Relaxed structures from a DFT study of Bi on Zn's site in ZnSe (F-43m)

They can include metastable forms and reference structures, such as a clean host or a free molecule. Learned potentials proposed many of the starting structures, and made any amorphous part.

A periodic cell (BiSe64Zn63, atomic moments summing to 0.7 μB), relaxed in r2SCAN:
128
Lattice="-11.333 0 11.333 0 11.333 11.333 -11.333 11.333 0" pbc="T T T"
Zn -5.622 5.62 0.014
Bi -10.913 10.847 0.417
Zn -5.673 2.837 2.839
Zn -8.5 5.665 2.834
Zn -2.834 5.671 2.838
Zn -2.946 0.046 2.923
Zn -0.049 2.918 2.899
Zn -8.432 11.329 2.901
Se -7.083 7.083 4.25
Se -4.249 4.248 4.253
Se -9.922 9.911 4.255
Se -12.755 12.746 4.26
Zn -8.495 2.837 5.661
Zn -2.839 2.837 5.676
Zn -11.319 5.62 5.71
Zn -5.665 5.67 5.668
Zn -8.5 8.499 5.673
Zn -16.997 11.331 5.668
Zn -11.335 11.327 5.679
Zn -5.628 11.31 5.705
Zn -8.485 14.149 5.68
Zn -11.336 16.977 5.662
Se -7.08 4.248 7.084
Se -9.914 7.08 7.088
Se -4.247 7.081 7.086
Se -12.751 9.903 7.087
Se -7.083 9.906 7.092
Se -15.579 12.743 7.086
Se -9.915 12.739 7.09
Se -12.75 15.573 7.091
Zn -8.409 0.047 8.386
Zn -0.028 8.416 8.401
Zn -5.655 2.838 8.493
Zn -8.496 5.671 8.498
Zn -11.333 8.493 8.507
Zn -5.668 8.496 8.506
Zn -14.165 11.325 8.501
Zn -8.498 11.328 8.51
Zn -5.65 14.147 8.51
Zn -11.331 14.158 8.505
Zn -14.166 16.997 8.5
Zn -8.483 16.971 8.501
Se -9.918 4.255 9.903
Se -12.746 7.071 9.921
Se -7.079 7.073 9.923
Se -15.58 9.903 9.915
Se -9.913 9.904 9.924
Se -4.252 9.913 9.914
Se -18.405 12.747 9.911
Se -12.746 12.736 9.92
Se -7.079 12.736 9.926
Se -15.574 15.573 9.916
Se -9.913 15.571 9.921
Se -12.746 18.412 9.921
Zn -8.431 2.92 11.283
Zn -11.326 5.662 11.341
Zn -2.933 8.417 11.305
Zn -14.16 8.493 11.333
Zn -8.495 8.49 11.34
Zn -16.987 11.326 11.331
Zn -11.328 11.324 11.338
Zn -5.665 11.322 11.347
Zn -14.161 14.158 11.335
Zn -8.496 14.157 11.338
Zn -17.003 16.978 11.331
Zn -11.329 16.988 11.337
Se -12.763 4.255 12.748
Se -18.411 9.91 12.745
Se -9.918 18.414 12.748
Se -15.577 7.079 12.753
Se -9.908 7.07 12.758
Se -12.743 9.903 12.754
Se -7.079 9.9 12.761
Se -15.576 12.739 12.752
Se -9.911 12.737 12.755
Se -4.259 12.759 12.752
Se -18.38 15.59 12.77
Se -12.745 15.571 12.753
Se -7.085 15.576 12.755
Se -15.619 18.352 12.772
Se -21.023 13.023 12.974
Se -13.077 20.984 13.035
Zn -16.993 8.498 14.167
Zn -11.326 8.49 14.171
Zn -14.156 11.327 14.169
Zn -8.494 11.324 14.172
Zn -16.986 14.149 14.182
Zn -11.329 14.156 14.17
Zn -19.828 16.99 14.172
Zn -14.165 16.971 14.183
Zn -17.006 19.81 14.175
Zn -11.343 19.747 14.255
Se -12.743 7.073 15.588
Se -15.573 9.906 15.583
Se -9.906 9.899 15.588
Se -18.358 12.735 15.642
Se -12.74 12.736 15.588
Se -7.08 12.743 15.586
Se -21.229 15.589 15.619
Se -15.574 15.555 15.6
Se -9.911 15.576 15.582
Se -18.408 18.387 15.592
Se -15.619 21.216 15.629
Se -12.756 18.335 15.652
Zn -14.16 8.496 16.999
Zn -11.319 11.321 17.001
Zn -14.156 14.147 17.017
Zn -16.992 16.975 17.008
Zn -19.825 19.81 16.994
Zn -14.166 19.807 17.014
Se -12.751 9.913 18.415
Se -15.563 12.73 18.437
Se -9.915 12.759 18.407
Se -18.4 15.555 18.426
Se -12.743 15.554 18.436
Se -21.228 18.351 18.38
Se -15.574 18.385 18.425
Se -18.369 21.216 18.38
Zn -14.159 16.977 19.841
Zn -16.986 19.807 19.834
Zn -14.128 11.361 19.871
Zn -11.361 14.133 19.865
Se -20.962 20.983 20.922
Se -18.347 18.334 21.244
Se -12.733 12.74 21.268
Se -15.564 15.554 21.256
Zn -14.135 14.134 22.639
Zn -19.743 19.746 22.657

A periodic cell (BiSe64Zn63, charge +2, atomic moments summing to 0.7 μB), relaxed in r2SCAN:
128
Lattice="-11.333 0 11.333 0 11.333 11.333 -11.333 11.333 0" pbc="T T T"
Zn -5.67 5.669 0.017
Zn -2.93 2.93 0.057
Zn -8.412 8.41 0.06
Zn -5.684 2.848 2.849
Zn -8.481 5.645 2.849
Zn -2.85 5.686 2.849
Zn -5.648 8.482 2.849
Zn -2.921 0.057 2.921
Zn -0.065 2.927 2.928
Zn -11.266 8.412 2.918
Zn -8.409 11.268 2.922
Se -4.249 4.247 4.25
Se -7.081 7.079 4.251
Se -9.913 9.912 4.268
Se -12.75 12.747 4.266
Zn -8.48 2.848 5.645
Zn -2.85 8.48 5.645
Zn -5.664 0.013 5.664
Zn -2.85 2.847 5.686
Zn -11.311 5.671 5.66
Zn -5.666 5.665 5.667
Zn -0.018 5.668 5.668
Zn -14.162 8.504 5.685
Zn -8.482 8.482 5.685
Zn -11.333 11.333 5.701
Zn -5.667 11.311 5.665
Zn -8.504 14.164 5.689
Se -7.082 4.247 7.083
Se -9.918 7.083 7.085
Se -4.249 7.079 7.082
Se -12.749 9.913 7.088
Se -7.084 9.916 7.085
Se -15.581 12.742 7.085
Se -9.915 12.746 7.089
Se -12.745 15.577 7.085
Zn -8.406 0.055 8.406
Zn -11.265 2.929 8.398
Zn -0.06 8.41 8.411
Zn -2.922 11.267 8.403
Zn -5.647 2.848 8.483
Zn -2.849 5.646 8.483
Zn -14.162 5.692 8.5
Zn -8.481 5.687 8.483
Zn -16.977 8.503 8.501
Zn -11.328 8.507 8.504
Zn -5.684 8.482 8.483
Zn -14.161 11.338 8.504
Zn -8.505 11.329 8.505
Zn -11.338 14.161 8.505
Zn -5.691 14.164 8.501
Zn -8.504 16.977 8.502
Se -9.914 4.264 9.915
Se -12.749 7.087 9.916
Se -7.083 7.083 9.92
Se -15.577 9.913 9.916
Se -9.917 9.915 9.917
Se -4.264 9.912 9.912
Se -18.4 12.747 9.915
Se -12.748 12.745 9.917
Se -7.087 12.746 9.916
Se -15.58 15.577 9.919
Se -9.915 15.573 9.916
Se -12.749 18.395 9.913
Bi -11.33 0.02 11.329
Zn -8.403 2.927 11.272
Zn -11.332 5.702 11.332
Zn -5.662 5.67 11.315
Zn -2.916 8.413 11.27
Zn -14.161 8.506 11.336
Zn -8.504 8.507 11.328
Zn -16.965 11.333 11.331
Zn -11.332 11.334 11.332
Zn -5.698 11.333 11.332
Zn -14.16 14.161 11.327
Zn -8.504 14.161 11.337
Zn -11.333 16.964 11.332
Se -12.75 4.263 12.748
Se -15.581 7.082 12.745
Se -9.915 7.087 12.748
Se -12.748 9.915 12.747
Se -7.085 9.914 12.748
Se -15.576 12.746 12.749
Se -9.916 12.745 12.748
Se -4.263 12.748 12.748
Se -12.748 15.573 12.748
Se -7.083 15.577 12.746
Se -18.398 9.911 12.75
Se -18.39 15.604 12.768
Se -15.595 18.398 12.764
Se -9.912 18.393 12.75
Se -21.085 12.909 12.916
Se -12.892 21.096 12.898
Zn -8.501 5.69 14.162
Zn -11.337 8.506 14.16
Zn -5.684 8.503 14.162
Zn -14.16 11.328 14.159
Zn -8.503 11.338 14.159
Zn -16.974 14.165 14.161
Zn -11.327 14.161 14.159
Zn -14.161 16.979 14.16
Se -12.745 7.082 15.579
Se -15.58 9.915 15.58
Se -9.915 9.914 15.575
Se -12.748 12.746 15.575
Se -7.082 12.742 15.58
Se -18.393 12.767 15.603
Se -21.23 15.603 15.605
Se -15.582 15.584 15.582
Se -9.917 15.577 15.58
Se -18.412 18.413 15.583
Se -12.764 18.397 15.597
Se -15.598 21.231 15.599
Zn -8.501 8.503 16.976
Zn -11.331 11.333 16.963
Zn -14.161 14.164 16.972
Zn -16.998 17 16.998
Se -12.75 9.91 18.396
Se -9.912 12.746 18.397
Se -15.604 12.768 18.39
Se -18.415 15.582 18.413
Se -12.767 15.605 18.388
Se -21.23 18.395 18.398
Se -15.583 18.414 18.412
Se -18.395 21.229 18.395
Se -12.918 12.918 21.074
Se -21.095 21.091 21.097
Se -15.608 15.606 21.226
Se -18.399 18.395 21.23

A periodic cell (BiSe27Zn26, charge +2, net moment 1 μB), relaxed in HSE06 with forces of up to 0.30 eV/Å left:
54
Lattice="-8.4998 0 8.4998 0 8.4998 8.4998 -8.4998 8.4998 0" pbc="T T T"
Zn -2.914 2.919 0.07
Zn -5.596 5.599 0.065
Zn -5.65 2.839 2.834
Zn -2.84 5.656 2.832
Zn -2.901 0.068 2.899
Zn -0.074 2.913 2.906
Zn -8.415 5.602 2.886
Zn -5.597 8.418 2.894
Se -4.242 4.242 4.248
Se -7.083 7.081 4.265
Se -9.907 9.905 4.258
Zn -5.58 0.065 5.578
Zn -8.412 2.92 5.569
Zn -0.067 5.592 5.587
Zn -2.905 8.419 5.579
Zn -2.836 2.834 5.654
Zn -11.311 5.69 5.674
Zn -5.655 5.659 5.652
Zn -8.497 8.505 5.683
Zn -5.685 11.315 5.677
Se -7.082 4.262 7.082
Se -9.907 7.083 7.079
Se -4.258 7.078 7.078
Se -12.733 9.906 7.081
Se -7.081 9.908 7.082
Se -9.911 12.727 7.077
Zn -5.581 2.916 8.42
Zn -2.894 5.598 8.422
Bi -8.485 0.025 8.508
Zn -8.495 5.696 8.492
Zn -11.308 8.503 8.489
Zn -5.682 8.503 8.49
Zn -8.497 11.314 8.49
Se -9.906 4.262 9.904
Se -12.726 7.081 9.906
Se -7.08 7.086 9.904
Se -9.907 9.905 9.903
Se -4.26 9.905 9.905
Se -7.077 12.721 9.905
Se -12.737 12.75 9.935
Se -10.04 15.448 10.04
Se -15.426 10.067 10.063
Zn -5.679 5.689 11.305
Zn -8.495 8.502 11.302
Zn -11.306 11.319 11.302
Se -9.91 7.076 12.724
Se -12.748 9.937 12.735
Se -7.077 9.904 12.725
Se -15.55 12.747 12.744
Se -9.934 12.757 12.732
Se -12.741 15.552 12.737
Se -10.068 10.074 15.413
Se -15.443 15.443 15.436
Se -12.753 12.751 15.548

A periodic cell (BiSe27Zn26, charge +1), relaxed in HSE06:
54
Lattice="-8.4998 0 8.4998 0 8.4998 8.4998 -8.4998 8.4998 0" pbc="T T T"
Zn -2.868 2.887 0.072
Zn -5.672 2.882 2.827
Zn -2.925 0.074 2.931
Zn -0.055 2.908 2.9
Zn -8.488 5.624 2.904
Zn -5.614 8.481 2.885
Se -4.247 4.269 4.252
Se -7.09 7.098 4.254
Se -9.919 9.931 4.273
Zn -5.569 0.075 5.577
Zn -8.426 2.886 5.632
Zn -2.855 8.461 5.645
Zn -2.825 2.878 5.673
Zn -11.312 5.673 5.687
Zn -5.659 5.694 5.658
Zn -8.5 8.518 5.684
Zn -5.662 11.324 5.683
Se -7.071 4.28 7.088
Se -9.91 7.091 7.09
Se -4.252 7.09 7.099
Se -12.725 9.932 7.08
Se -7.083 9.922 7.094
Se -9.903 12.776 7.097
Zn -5.598 2.91 8.444
Zn -14.093 5.622 8.512
Zn -2.898 5.619 8.486
Zn -8.494 5.698 8.505
Zn -11.316 8.518 8.5
Zn -5.676 8.515 8.508
Zn -8.497 11.345 8.503
Bi -8.451 16.898 8.55
Se -9.912 4.279 9.928
Se -12.745 7.097 9.91
Se -7.076 7.088 9.924
Se -9.905 9.923 9.916
Se -4.268 9.931 9.931
Se -12.749 12.734 9.948
Se -7.092 12.783 9.908
Se -15.429 10.111 10.068
Se -10.162 15.419 10.156
Zn -11.34 5.693 11.341
Zn -5.673 5.677 11.328
Zn -8.491 8.515 11.322
Zn -11.316 11.325 11.338
Se -9.9 7.09 12.748
Se -7.068 9.93 12.732
Se -12.728 9.916 12.772
Se -15.554 12.733 12.751
Se -9.919 12.724 12.78
Se -12.741 15.546 12.759
Zn -8.513 5.621 14.104
Se -15.342 15.42 15.341
Se -10.005 10.043 15.494
Se -12.719 12.723 15.578

A periodic cell (BiSe27Zn26, charge -1), relaxed in HSE06:
54
Lattice="-8.4998 0 8.4998 0 8.4998 8.4998 -8.4998 8.4998 0" pbc="T T T"
Zn -2.787 2.819 0.053
Zn -5.721 2.93 2.802
Zn -2.935 0.171 3.037
Zn -8.52 5.663 2.987
Se -4.257 4.284 4.223
Se -7.052 7.148 4.211
Se -9.847 10.002 4.243
Zn -5.622 0.117 5.648
Zn -2.841 2.843 5.629
Zn -5.697 5.702 5.634
Zn -8.486 8.529 5.648
Zn -11.302 5.644 5.669
Zn -8.454 2.77 5.782
Se -4.308 7.124 7.038
Se -9.872 12.683 6.996
Se -7.048 4.268 7.085
Se -9.89 7.095 7.067
Se -7.052 9.928 7.078
Se -12.733 9.97 7.086
Zn -2.598 5.908 8.272
Zn -14.091 5.652 8.451
Zn -8.471 5.689 8.488
Zn -11.319 8.528 8.465
Zn -5.669 8.514 8.517
Zn -8.495 11.332 8.475
Bi -8.894 16.09 8.471
Zn -14.118 11.411 8.585
Se -15.571 9.978 9.792
Se -12.631 12.818 9.803
Se -9.893 4.28 9.922
Se -12.75 7.11 9.88
Se -7.05 7.075 9.936
Se -9.897 9.919 9.909
Se -7.144 12.842 9.881
Se -4.282 9.955 9.954
Se -10.49 15.21 10.602
Zn -14.207 8.622 11.218
Zn -16.885 11.34 11.233
Zn -11.334 5.716 11.307
Zn -8.489 8.501 11.326
Zn -11.342 11.394 11.293
Zn -14.039 14.151 11.284
Se -9.901 7.082 12.745
Se -12.721 9.91 12.698
Se -7.082 9.95 12.729
Se -15.492 12.708 12.662
Se -12.781 15.577 12.849
Se -9.883 12.619 12.864
Zn -16.965 14.071 14.039
Zn -14.121 11.322 14.129
Zn -11.337 8.524 14.158
Se -15.332 15.382 15.267
Se -12.684 12.674 15.593
Se -9.915 9.849 15.65

A periodic cell (BiSe27Zn26, net moment 1 μB), relaxed in HSE06 with forces of up to 0.14 eV/Å left:
54
Lattice="-8.4998 0 8.4998 0 8.4998 8.4998 -8.4998 8.4998 0" pbc="T T T"
Bi -8.074 7.949 0.417
Zn -5.689 2.899 2.812
Zn -2.954 0.107 2.901
Zn -0.072 2.919 2.86
Zn -8.52 5.631 2.911
Se -4.258 4.29 4.242
Se -7.106 7.117 4.252
Se -9.935 9.947 4.259
Zn -5.597 0.11 5.547
Zn -2.833 2.899 5.665
Zn -11.334 5.668 5.665
Zn -5.676 5.715 5.657
Zn -8.515 8.532 5.677
Se -7.099 4.287 7.057
Se -9.924 7.094 7.075
Se -4.259 7.118 7.075
Se -12.738 9.95 7.066
Se -7.09 9.936 7.084
Se -9.913 12.8 7.089
Zn -5.639 2.923 8.427
Zn -14.085 5.628 8.481
Zn -2.925 5.65 8.475
Zn -8.503 5.696 8.498
Zn -11.323 8.531 8.486
Zn -5.673 8.528 8.505
Zn -8.507 11.357 8.494
Se -9.942 4.286 9.902
Se -12.747 7.116 9.896
Se -7.086 7.1 9.914
Se -9.917 9.936 9.912
Se -4.277 9.973 9.903
Se -12.764 12.732 9.931
Se -7.107 12.798 9.893
Se -15.412 10.156 10.084
Se -10.254 15.379 10.213
Zn -11.341 5.715 11.325
Zn -5.683 5.676 11.32
Zn -8.496 8.527 11.328
Zn -14.117 8.52 11.384
Zn -11.332 11.34 11.35
Se -9.925 7.119 12.744
Se -7.097 9.973 12.725
Se -15.571 12.73 12.738
Se -12.759 15.564 12.742
Se -12.705 9.907 12.794
Se -9.915 12.706 12.801
Zn -8.525 5.651 14.079
Zn -11.263 8.566 14.239
Zn -14.151 11.339 14.168
Zn -8.537 11.303 14.227
Se -15.28 15.376 15.246
Se -12.698 12.704 15.584
Se -9.829 9.873 15.675
Zn -11.275 11.303 16.965

A periodic cell (BiSe27Zn26, charge +3), relaxed in HSE06 with forces of up to 0.14 eV/Å left:
54
Lattice="-8.4998 0 8.4998 0 8.4998 8.4998 -8.4998 8.4998 0" pbc="T T T"
Zn -2.942 2.941 0.092
Zn -5.594 5.59 0.118
Zn -5.649 2.824 2.844
Zn -2.837 5.642 2.84
Zn -2.917 0.093 2.919
Zn -0.103 2.936 2.942
Zn -8.377 5.588 2.909
Zn -5.571 8.372 2.933
Se -4.246 4.232 4.252
Se -7.079 7.075 4.287
Se -9.908 9.902 4.269
Zn -5.58 0.094 5.583
Zn -8.394 2.943 5.553
Zn -0.115 5.588 5.593
Zn -2.935 8.377 5.56
Zn -2.844 2.827 5.661
Zn -5.654 5.642 5.665
Zn -11.318 5.704 5.682
Zn -8.503 8.501 5.698
Zn -5.706 11.324 5.699
Se -7.091 4.255 7.096
Se -9.914 7.081 7.088
Se -4.272 7.079 7.085
Se -12.736 9.903 7.097
Se -7.086 9.905 7.089
Se -9.915 12.712 7.086
Zn -5.562 2.935 8.408
Zn -2.906 5.587 8.389
Bi -8.507 0.061 8.493
Zn -8.499 5.702 8.5
Zn -11.304 8.502 8.499
Zn -5.694 8.502 8.501
Zn -8.499 11.306 8.501
Se -9.906 4.255 9.904
Se -12.719 7.076 9.92
Se -7.083 7.081 9.913
Se -9.911 9.905 9.913
Se -4.258 9.902 9.905
Se -7.078 12.709 9.921
Se -12.732 12.768 9.944
Se -9.98 15.488 9.995
Se -15.444 10.02 10.063
Zn -5.684 5.7 11.316
Zn -8.495 8.502 11.301
Zn -11.3 11.323 11.296
Se -9.914 7.079 12.721
Se -7.089 9.902 12.735
Se -12.754 9.959 12.746
Se -9.944 12.771 12.729
Se -15.559 12.768 12.767
Se -12.75 15.566 12.75
Se -10.063 10.037 15.427
Se -15.51 15.49 15.514
Se -12.773 12.773 15.554

A periodic cell (BiSe27Zn26, charge -2, net moment 1 μB), relaxed in HSE06:
54
Lattice="-8.4998 0 8.4998 0 8.4998 8.4998 -8.4998 8.4998 0" pbc="T T T"
Zn -8.453 5.836 2.722
Zn -5.656 2.871 2.798
Zn -3.031 0.23 3.037
Se -4.229 4.278 4.225
Se -7.023 7.131 4.224
Se -9.863 9.99 4.236
Zn -2.803 2.867 5.646
Zn -8.482 8.51 5.622
Zn -5.729 0.142 5.724
Zn -5.655 5.707 5.655
Se -9.902 7.087 7.035
Se -4.223 7.13 7.025
Se -7.04 9.91 7.041
Se -9.872 12.718 7.032
Se -7.05 4.263 7.051
Se -12.723 9.973 7.078
Zn -11.217 2.817 8.409
Zn -2.661 5.883 8.431
Zn -8.462 5.689 8.457
Zn -11.325 8.511 8.459
Zn -5.624 8.509 8.482
Zn -14.181 11.349 8.548
Zn -8.463 11.326 8.454
Bi -8.887 15.829 8.914
Se -15.61 9.902 9.793
Se -12.714 12.747 9.811
Se -9.89 4.281 9.889
Se -12.747 7.089 9.874
Se -7.04 7.087 9.901
Se -9.891 9.912 9.884
Se -4.239 9.986 9.871
Se -7.045 12.725 9.869
Se -10.805 15.136 10.833
Zn -8.404 2.828 11.217
Zn -14.19 8.607 11.238
Zn -11.31 5.716 11.304
Zn -8.471 8.512 11.317
Zn -11.309 11.406 11.295
Zn -14.063 14.164 11.292
Se -9.879 7.089 12.744
Se -12.69 9.913 12.692
Se -7.083 9.97 12.719
Se -15.526 12.714 12.672
Se -9.815 12.71 12.737
Se -12.913 15.614 12.915
Zn -14.108 11.327 14.106
Zn -16.932 14.122 14.103
Zn -11.295 14.159 14.06
Zn -11.241 8.607 14.191
Zn -8.539 11.323 14.205
Se -15.433 15.488 15.427
Se -12.67 12.707 15.532
Se -9.787 9.873 15.635
Zn -14.108 14.122 16.925

A periodic cell (BiSe27Zn26, charge -1, net moment 2 μB), relaxed in HSE06:
54
Lattice="-8.4998 0 8.4998 0 8.4998 8.4998 -8.4998 8.4998 0" pbc="T T T"
Zn -5.661 2.911 2.791
Zn -8.497 5.661 2.862
Zn -2.991 0.207 2.99
Se -4.226 4.297 4.228
Se -7.068 7.113 4.217
Se -9.881 9.987 4.254
Zn -5.603 0.182 5.603
Zn -8.494 8.515 5.641
Zn -8.508 2.814 5.716
Zn -2.788 2.917 5.663
Zn -5.653 5.717 5.651
Se -7.056 4.275 7.056
Se -9.905 7.09 7.055
Se -4.217 7.113 7.067
Se -7.064 9.922 7.064
Se -12.698 9.994 7.073
Se -9.873 12.802 7.075
Zn -11.235 2.815 8.433
Zn -5.711 2.82 8.508
Zn -8.476 5.684 8.475
Zn -2.866 5.666 8.498
Zn -11.319 8.524 8.467
Zn -5.642 8.515 8.491
Zn -8.479 11.354 8.476
Bi -8.706 15.938 8.735
Se -15.606 9.894 9.831
Se -9.895 4.27 9.896
Se -12.737 7.103 9.881
Se -7.054 7.09 9.905
Se -9.895 9.93 9.893
Se -4.253 9.987 9.881
Se -12.787 12.687 9.89
Se -7.069 12.793 9.875
Se -10.589 15.202 10.586
Zn -8.435 2.82 11.237
Zn -11.305 5.715 11.301
Zn -8.47 8.524 11.315
Zn -14.185 8.579 11.26
Zn -11.328 11.35 11.329
Zn -14.129 14.166 11.32
Se -9.882 7.104 12.736
Se -12.723 9.888 12.728
Se -7.074 9.992 12.7
Se -15.554 12.704 12.693
Se -9.884 12.684 12.79
Se -12.813 15.601 12.814
Zn -8.426 5.668 14.089
Zn -14.129 11.329 14.128
Zn -11.321 14.164 14.127
Zn -11.256 8.579 14.187
Se -15.28 15.491 15.282
Se -9.823 9.883 15.617
Se -12.689 12.7 15.556
Zn -14.091 14.162 16.925

A periodic cell (BiSe27Zn26, charge -1), relaxed in HSE06:
54
Lattice="-8.4998 0 8.4998 0 8.4998 8.4998 -8.4998 8.4998 0" pbc="T T T"
Zn -2.774 2.812 0.054
Zn -5.727 2.942 2.791
Zn -2.933 0.179 3.016
Zn -8.517 5.665 2.98
Se -4.264 4.284 4.224
Se -7.054 7.15 4.213
Se -9.852 9.999 4.244
Zn -5.612 0.126 5.636
Zn -2.85 2.835 5.626
Zn -5.699 5.707 5.639
Zn -8.488 8.53 5.649
Zn -11.298 5.651 5.671
Zn -8.445 2.774 5.777
Se -4.304 7.121 7.044
Se -9.883 12.674 6.999
Se -7.049 4.272 7.09
Se -9.891 7.1 7.074
Se -7.052 9.93 7.077
Se -12.738 9.971 7.091
Zn -2.63 5.868 8.304
Zn -14.081 5.66 8.44
Bi -8.881 16.073 8.434
Zn -8.476 5.689 8.495
Zn -11.324 8.53 8.472
Zn -5.672 8.511 8.514
Zn -8.498 11.329 8.474
Zn -14.135 11.404 8.594
Se -15.585 9.967 9.797
Se -12.644 12.81 9.814
Se -9.893 4.279 9.929
Se -12.753 7.112 9.884
Se -7.05 7.074 9.94
Se -9.898 9.921 9.912
Se -4.288 9.962 9.945
Se -7.145 12.853 9.866
Se -10.469 15.231 10.573
Zn -14.208 8.627 11.226
Zn -16.882 11.337 11.241
Zn -11.339 5.712 11.306
Zn -8.492 8.499 11.327
Zn -11.337 11.392 11.303
Zn -14.047 14.155 11.3
Se -9.904 7.08 12.741
Se -12.718 9.91 12.707
Se -7.079 9.953 12.721
Se -15.5 12.706 12.671
Se -12.765 15.589 12.838
Se -9.877 12.627 12.864
Zn -8.481 5.576 14.052
Zn -14.117 11.328 14.135
Zn -11.33 8.518 14.165
Se -15.304 15.371 15.234
Se -9.901 9.847 15.647
Se -12.669 12.672 15.595

A periodic cell (BiSe27Zn26, charge +3), relaxed in DD-RSH-CAM:
54
Lattice="-8.4998 0 8.4998 0 8.4998 8.4998 -8.4998 8.4998 0" pbc="T T T"
Zn -2.947 2.944 0.091
Zn -5.593 5.589 0.12
Zn -5.649 2.822 2.844
Zn -2.837 5.635 2.84
Zn -2.913 0.094 2.916
Zn -0.098 2.936 2.943
Zn -8.374 5.588 2.91
Zn -5.562 8.367 2.94
Se -4.246 4.23 4.253
Se -7.08 7.077 4.293
Se -9.9 9.899 4.273
Zn -5.584 0.094 5.586
Zn -8.399 2.944 5.55
Zn -0.117 5.588 5.593
Zn -2.944 8.372 5.553
Zn -2.843 2.824 5.661
Zn -5.655 5.635 5.667
Zn -11.314 5.71 5.686
Zn -8.5 8.499 5.705
Zn -5.71 11.32 5.703
Se -7.096 4.256 7.101
Se -9.911 7.083 7.091
Se -4.278 7.082 7.087
Se -12.731 9.899 7.102
Se -7.087 9.905 7.09
Se -9.911 12.708 7.09
Zn -5.559 2.935 8.41
Zn -2.905 5.588 8.388
Bi -8.508 0.078 8.491
Zn -8.499 5.704 8.5
Zn -11.298 8.499 8.501
Zn -5.7 8.499 8.5
Zn -8.499 11.298 8.501
Se -9.901 4.255 9.9
Se -12.713 7.078 9.918
Se -7.087 7.084 9.91
Se -9.91 9.905 9.912
Se -4.263 9.899 9.899
Se -7.082 12.704 9.916
Se -12.731 12.771 9.953
Se -9.964 15.502 9.98
Se -15.448 10.008 10.058
Zn -5.687 5.706 11.313
Zn -8.498 8.499 11.296
Zn -11.296 11.319 11.29
Se -9.914 7.081 12.715
Se -7.096 9.9 12.73
Se -12.754 9.972 12.745
Se -9.954 12.774 12.728
Se -12.75 15.562 12.75
Se -15.549 12.771 12.767
Se -10.062 10.029 15.43
Se -12.773 12.775 15.543
Se -15.525 15.502 15.53

A periodic cell (BiSe27Zn26, charge +2, net moment 1 μB), relaxed in DD-RSH-CAM:
54
Lattice="-8.4998 0 8.4998 0 8.4998 8.4998 -8.4998 8.4998 0" pbc="T T T"
Zn -2.914 2.918 0.067
Zn -5.594 5.596 0.064
Zn -5.653 2.834 2.832
Zn -2.837 5.656 2.832
Zn -2.904 0.068 2.902
Zn -0.074 2.917 2.91
Zn -8.416 5.598 2.891
Zn -5.589 8.418 2.899
Se -4.244 4.242 4.245
Se -7.082 7.082 4.264
Se -9.906 9.905 4.259
Zn -5.582 0.066 5.579
Zn -8.414 2.919 5.571
Zn -0.069 5.593 5.587
Zn -2.904 8.417 5.58
Zn -2.836 2.834 5.655
Zn -11.31 5.689 5.674
Zn -5.654 5.658 5.654
Zn -8.496 8.503 5.684
Zn -5.684 11.315 5.677
Se -7.084 4.262 7.083
Se -9.908 7.084 7.079
Se -4.26 7.082 7.08
Se -12.732 9.905 7.082
Se -7.081 9.908 7.08
Se -9.908 12.726 7.079
Zn -5.577 2.918 8.418
Zn -2.895 5.597 8.418
Bi -8.495 0.029 8.482
Zn -8.496 5.695 8.492
Zn -11.307 8.501 8.491
Zn -5.684 8.502 8.492
Zn -8.495 11.311 8.491
Se -9.906 4.262 9.902
Se -12.727 7.081 9.905
Se -7.08 7.085 9.904
Se -9.907 9.907 9.904
Se -4.258 9.905 9.903
Se -7.078 12.724 9.905
Se -12.736 12.753 9.937
Se -10.036 15.453 10.037
Se -15.429 10.065 10.06
Zn -5.679 5.688 11.305
Zn -8.494 8.501 11.301
Zn -11.306 11.317 11.302
Se -9.907 7.08 12.723
Se -12.745 9.941 12.739
Se -7.081 9.904 12.726
Se -15.548 12.751 12.746
Se -9.937 12.754 12.733
Se -12.742 15.55 12.739
Se -10.062 10.068 15.42
Se -15.448 15.449 15.442
Se -12.752 12.752 15.544

A periodic cell (BiSe27Zn26, charge +1), relaxed in DD-RSH-CAM with forces of up to 0.17 eV/Å left:
54
Lattice="-8.4998 0 8.4998 0 8.4998 8.4998 -8.4998 8.4998 0" pbc="T T T"
Zn -2.866 2.885 0.073
Zn -5.674 2.883 2.826
Zn -2.927 0.076 2.932
Zn -0.056 2.908 2.899
Zn -8.489 5.624 2.904
Zn -5.615 8.482 2.885
Se -4.247 4.269 4.252
Se -7.091 7.099 4.253
Se -9.918 9.931 4.274
Zn -5.568 0.077 5.575
Zn -8.425 2.885 5.633
Zn -2.853 8.461 5.646
Zn -2.824 2.878 5.674
Zn -11.312 5.672 5.687
Zn -5.659 5.694 5.658
Zn -8.5 8.517 5.684
Zn -5.662 11.324 5.683
Se -7.071 4.281 7.088
Se -9.91 7.092 7.089
Se -4.253 7.091 7.099
Se -12.724 9.933 7.081
Se -7.083 9.923 7.094
Se -9.902 12.777 7.098
Zn -5.598 2.91 8.443
Zn -14.093 5.622 8.511
Zn -2.899 5.619 8.486
Zn -8.494 5.698 8.505
Zn -11.315 8.517 8.5
Zn -5.677 8.514 8.508
Zn -8.497 11.343 8.503
Bi -8.448 16.892 8.552
Se -9.911 4.281 9.927
Se -12.746 7.099 9.909
Se -7.076 7.088 9.924
Se -9.906 9.923 9.916
Se -4.269 9.931 9.93
Se -12.749 12.733 9.949
Se -7.093 12.786 9.906
Se -15.431 10.111 10.065
Se -10.164 15.421 10.157
Zn -11.341 5.694 11.341
Zn -5.674 5.676 11.328
Zn -8.492 8.514 11.322
Zn -11.316 11.324 11.339
Se -9.899 7.091 12.747
Se -7.069 9.931 12.73
Se -12.727 9.917 12.772
Se -15.552 12.733 12.751
Se -9.92 12.723 12.781
Se -12.741 15.544 12.759
Zn -8.513 5.621 14.103
Se -15.341 15.422 15.339
Se -10 10.039 15.5
Se -12.718 12.722 15.578
